Calculated properties

Sr2MnRhO6 (space group Cmc21) by DFT-r2SCAN → total magnetic moment per atom 0.20 μB per atom
lithium chromate(V) (Li₃CrO₄) (space group Pmn2₁, orthorhombic) by r²SCAN+U → computed lowest direct bandgap 0.69 eV
La5P2S3 (space group I4/mmm) by DFT-r2SCAN → crystal density 5.35 g/cm³, formation energy ΔE_cp relative to the most competing phases 9 meV/atom, E_coh per atom 5.76 eV/atom, DOS at the Fermi level 0.39 per eV per atom
Bi2 S2 Te1 (space group C2/m, monoclinic) by DFT-HSE06 → computed lowest direct bandgap 1.19 eV
Sr₂UF₈ (strontium uranium fluoride) (space group I4/mmm, tetragonal) by r²SCAN+rVV10 → cell volume per atom 17.0 Å³ per atom
Cs₅GdS₄ (cesium gadolinium sulfide) (space group P2₁2₁2, orthorhombic) by DFT-PBE → largest atomic magnetic moment 6.90 μB, volume magnetization μ_0M 0.18 T, magnetic energy difference ΔE = E_other − E_FM (lowest-energy other order) 0.0 meV per magnetic atom
UNpWB₆ (uranium neptunium tungsten boride) (space group Pbam, orthorhombic) by DFT-r2SCAN → formation energy ΔE_cp relative to the most competing phases -6 meV/atom, DOS at the Fermi level 0.35 per eV per atom
Ni₅Sb₂ (nickel antimonide) (space group C2/m, monoclinic) by DFT-PBE → cell volume per atom 13.7 Å³ per atom; vs observed: Ni5Sb2 (C2): volume = 13.62 Å³/atom (diffraction)
F1 O5 Rb1 Ru2 (space group I4̄m2, tetragonal) by a study of an altermagnet's splitting in HSE06 (with r²SCAN's k-mesh correction) (remark: from a coarse k-mesh) → HSE06 mean altermagnetic band splitting 0.046 eV
Cs2TlBiF6 (space group Fm-3m) by r²SCAN+rVV10 → cell volume per atom 22.9 Å³ per atom; vs observed: volume = 23.01 Å³/atom (diffraction)
perovskite lutetium chromite by DFT-PBE → heat of formation -2.75 eV/atom
CsNaAg₂Te₂ (cesium sodium silver telluride) (space group P6̄m2, hexagonal) by r²SCAN+rVV10 → crystal density 5.55 g/cm³, E_coh per atom 2.87 eV/atom